Q: What does r2SCAN with spin–orbit coupling give for holes in InGa3N4 [P3m1] (remark: The undoped crystal's own electrons and holes change the coefficient by 10 μV/K or more up to 10¹⁸ per cm³ at 900 K, and the second set's often at heavier doping and lower temperature too. Those values hang on the gap, and on giving electrons and holes the same relaxation time. r2SCAN usually makes a gap too narrow. HSE06 gives these bands a gap of 1.85 eV)?
A: The Seebeck coefficient at 900 K (doping 1e+18 per cm³) is 660 μV/K, the Seebeck coefficient at 900 K (doping 1e+19 per cm³) is 525 μV/K, the Seebeck coefficient at 900 K (doping 1e+20 per cm³) is 327 μV/K and the Seebeck coefficient at 900 K (doping 1e+21 per cm³) is 131 μV/K.

Task: estimate the HSE06 with spin–orbit coupling result for holes in Sr4Bi6O19 [I23] (remark: The holes are so heavy that they may hop rather than move in bands, which the calculation assumes).
Answer: highest power factor over relaxation time (300 K) 3.2 ×10¹⁰ W/(m K² s), highest power factor over relaxation time (600 K) 1.7 ×10¹⁰ W/(m K² s) and highest power factor over relaxation time (900 K) 1.2 ×10¹⁰ W/(m K² s)

Q: What does r²SCAN give for Pb(OH)Br [Pnma, no. 62]?
A: The strongest infrared line is 592 cm-1, the strongest infrared line's intensity is 370 km/mol, the total infrared intensity is 1576 km/mol and the highest polar longitudinal frequency is 3739 cm-1.

Q: What does r2SCAN+rVV10 give for HgCd2Se2S [Cmc2_1, no. 36]?
A: The formation energy is -0.56 eV per atom.

Q: What does GGA-PBEsol give for MnNi7 [Fm-3m, no. 225]?
A: The phonon-limited resistivity at 300 K is 3.6 μΩ cm.

Q: What does r2SCAN with spin–orbit coupling give for hole transport in SrAl4Sb2O12 [I4/m, no. 87]?
A: The Seebeck coefficient at 600 K (doping 1e+18 per cm³) is 658 μV/K, the Seebeck coefficient at 600 K (doping 1e+19 per cm³) is 460 μV/K, the Seebeck coefficient at 600 K (doping 1e+20 per cm³) is 265 μV/K and the Seebeck coefficient at 600 K (doping 1e+21 per cm³) is 87 μV/K.

Q: What does r²SCAN give for SnTa3S6 [P6_3/mcm, no. 193]?
A: The plasma energy (a) is 2.9 eV and the plasma energy (c) is 0.67 eV.

Q: What does r²SCAN give for Ba3Zr2O7 [I4/mmm]?
A: The rms displacement at 298 K (Ba, c) is 0.076 Å, the rms displacement at 298 K (Ba, perpendicular to c) is 0.090 Å, the rms displacement at 298 K (Zr, c) is 0.063 Å, the rms displacement at 298 K (Zr, perpendicular to c) is 0.056 Å, the rms displacement at 298 K (O, c) is 0.100 Å and the rms displacement at 298 K (O, perpendicular to c) is 0.108 Å.

Q: What does HSE give for the P 2p3/2 core level of In7GaP8 [F-43m]?
A: The binding energy from the valence band top is 127.77 eV.

Q: What does r2SCAN with spin–orbit coupling give for hole transport in hexagonal Ge2Sb2Te5 (remark: The undoped crystal's own electrons and holes change the coefficient by 10 μV/K or more up to 10¹⁹ per cm³ at 300 K, up to 10²⁰ at 600 K and up to 10²⁰ at 900 K, and the second set's often at heavier doping and lower temperature too. Those values, of which some even have their sign reversed, hang on the gap, and on giving electrons and holes the same relaxation time. r2SCAN usually makes a gap too narrow. HSE06 gives these bands a gap of 0.09 eV)?
A: The highest power factor over relaxation time (300 K) is 12 ×10¹⁰ W/(m K² s), the highest power factor over relaxation time (600 K) is 12 ×10¹⁰ W/(m K² s) and the highest power factor over relaxation time (900 K) is 7.4 ×10¹⁰ W/(m K² s).

Task: estimate the r2SCAN with spin–orbit coupling result for hole transport in TiRuSi [Pnma, no. 62] (remark: The undoped crystal's own electrons and holes change the coefficient by 10 μV/K or more up to 10²¹ per cm³ at 300 K, up to 10²¹ at 600 K and up to 10²¹ at 900 K, and the second set's often at heavier doping and lower temperature too. Those values, of which some even have their sign reversed, hang on the overlap, and on giving electrons and holes the same relaxation time. HSE06 gives these bands no gap).
Answer: Seebeck coefficient at 300 K (doping 1e+18 per cm³) -24 μV/K, Seebeck coefficient at 300 K (doping 1e+19 per cm³) -24 μV/K, Seebeck coefficient at 300 K (doping 1e+20 per cm³) -23 μV/K and Seebeck coefficient at 300 K (doping 1e+21 per cm³) 9 μV/K

Task: estimate the r²SCAN result for Ba2GeO4 [Pnma, no. 62].
Answer: mean phonon frequency (Ba) 96 cm-1, mean phonon frequency (Ge) 287 cm-1 and mean phonon frequency (O) 388 cm-1

Task: estimate the r²SCAN result for Ca3Si2As4 [C2/c, no. 15].
Answer: rms displacement at 298 K (As, a) 0.093 Å, rms displacement at 298 K (As, b) 0.087 Å and rms displacement at 298 K (As, c) 0.089 Å

Q: What does r²SCAN give for Cu2SiSe3 [Cmc2_1, no. 36] (remark: without LO-TO splitting)?
A: The highest zone-center phonon is 430 cm⁻¹.

Q: What does r2SCAN+rVV10 give for AcHICl [R3m, no. 160]?
A: The rms displacement at 298 K (Cl, c) is 0.131 Å and the rms displacement at 298 K (Cl, perpendicular to c) is 0.130 Å.

Task: estimate the r²SCAN result for La3AsO3 [C2/m, no. 12].
Answer: rms displacement at 298 K (La, a) 0.089 Å, rms displacement at 298 K (La, b) 0.080 Å, rms displacement at 298 K (La, c) 0.087 Å, rms displacement at 298 K (As, a) 0.104 Å, rms displacement at 298 K (As, b) 0.094 Å and rms displacement at 298 K (As, c) 0.095 Å

Q: What does r2SCAN with spin–orbit coupling give for MgCd4Te5 [R3m, no. 160]?
A: The undoped Seebeck coefficient (a, 600 K) is -648 μV/K and the undoped Seebeck coefficient (a, 900 K) is -448 μV/K.

Q: What does r2SCAN+U give for bartelkeite (PbFeGe3O7(OH)2·H2O)?
A: The vibrational free energy (50 K) is 121 meV/atom, the vibrational free energy (100 K) is 119 meV/atom, the vibrational free energy (200 K) is 111 meV/atom, the vibrational free energy (298 K) is 97 meV/atom, the vibrational free energy (600 K) is 22 meV/atom and the vibrational free energy (1000 K) is -127 meV/atom.

Q: What does r²SCAN give for monoclinic Ba2MgSi2O7?
A: The mean phonon frequency (Ba) is 101 cm-1, the mean phonon frequency (Mg) is 361 cm-1, the mean phonon frequency (Si) is 586 cm-1 and the mean phonon frequency (O) is 467 cm-1.

Task: estimate the r²SCAN result for Ca5In2P6 [Pbam, no. 55].
Answer: mean phonon frequency (Ca) 168 cm-1, mean phonon frequency (In) 123 cm-1 and mean phonon frequency (P) 236 cm-1

Q: What does r2SCAN with spin–orbit coupling give for hole transport in Ag2InGaS4 [I-4, no. 82] (remark: The undoped crystal's own electrons and holes change the coefficient by 10 μV/K or more up to 10¹⁸ per cm³ at 900 K, and the second set's often at heavier doping and lower temperature too. Those values hang on the gap, and on giving electrons and holes the same relaxation time. r2SCAN usually makes a gap too narrow. HSE06 gives these bands a gap of 1.83 eV)?
A: The highest power factor over relaxation time (300 K) is 13 ×10¹⁰ W/(m K² s), the highest power factor over relaxation time (600 K) is 33 ×10¹⁰ W/(m K² s) and the highest power factor over relaxation time (900 K) is 46 ×10¹⁰ W/(m K² s).

Q: What does r²SCAN give for inverse spinel CuGa2O4 [Imma, no. 74] (absolute temperature 300 K)?
A: The lattice thermal conductivity is 23 W/(m K), the isotopically pure lattice thermal conductivity is 23 W/(m K), the lattice thermal conductivity in 100 nm grains is 10 W/(m K), the lattice thermal diffusivity is 7.5 mm²/s, the isochoric heat capacity is 3.08 MJ/(m³ K) and the heat capacity weighted anharmonic linewidth percent of frequency is 1.3.

Task: estimate the r2SCAN+rVV10 result for PbBi4Te7 [P-3m1, no. 164] (absolute temperature 300 K).
Answer: median free path (heat carriers) 20 nm, median speed (heat carriers) 1.1 km/s and median lifetime (heat carriers) 17 ps

Task: estimate the r²SCAN result for CaY2O4 [Pnma, no. 62] (absolute temperature 300 K).
Answer: lattice thermal conductivity 2.9 W/(m K), isotopically pure lattice thermal conductivity 3.0 W/(m K), lattice thermal conductivity in 100 nm grains 2.5 W/(m K), lattice thermal diffusivity 1.2 mm²/s, isochoric heat capacity 2.49 MJ/(m³ K) and heat capacity weighted anharmonic linewidth percent of frequency 3.8

Task: estimate the r2SCAN+U and HSE06 result for BaMnIrO6 [P312, no. 149].
Answer: highest polar longitudinal frequency 699 cm-1

Task: estimate the HSE result for olivine-type CaMnSiO4.
Answer: electronic permittivity 2.92, refractive index 1.71, birefringence 0.047, reflectance below the gap 0.069 and electronic polarisability 8.35 Å³ per formula unit
In experiments on it, the refractive index is 1.722 (at 589 nm, middle principal value, prism method) and the size of the birefringence is 0.055 (glaucochroite, olivine type, single crystal, at 589 nm, slag crystals, slightly off-stoichiometric with minor Mg, polarizing microscope).

Q: What does r²SCAN give for Ca2NiGa [R3m, no. 160]?
A: The resistivity at 300 K (a) is 24 μΩ cm and the resistivity at 300 K (c) is 27 μΩ cm.

Q: What does r²SCAN give for BiAsN [Cm, no. 8]?
A: The powder d is 181 pm/V, the largest d with pump and harmonic polarised alike is 262 pm/V and the Miller ratio is 0.244 pm/V.

Q: What does r²SCAN give for Ca3SbBO3 [P6_3/mmc, no. 194]?
A: The calculated least direct gap is 2.83 eV and the calculated band gap with spin-orbit coupling is 2.39 eV.

Task: estimate the r2SCAN with spin–orbit coupling result for electrons in K2Zn(NH2)4 [P-1].
Answer: highest power factor over relaxation time (300 K) 2.8 ×10¹⁰ W/(m K² s), highest power factor over relaxation time (600 K) 7.6 ×10¹⁰ W/(m K² s) and highest power factor over relaxation time (900 K) 14 ×10¹⁰ W/(m K² s)

Q: What does r²SCAN give for SrCaLaSbO6 [Pc, no. 7]?
A: The largest Pockels coefficient is 2.97 pm/V, the largest n3r is 22.0 pm/V and the largest n3r over the permittivity along the field is 1.33 pm/V.

Q: What does r²SCAN give for defect chalcopyrite HgAl2Se4?
A: The largest Pockels coefficient is 6.26 pm/V, the largest n3r is 99.9 pm/V and the largest n3r over the permittivity along the field is 9.20 pm/V.